Calculated properties

When wurtzite BN (P = 2 GPa) is calculated with GW (G₀W₀@PBE), the calculated direct gap E_g,dir is 10.20 eV. Experimentally, BN (hexagonal (layered), P63/mmc) has a smallest direct gap of 6.42 eV (film, 300 K, photocurrent excitation spectroscopy).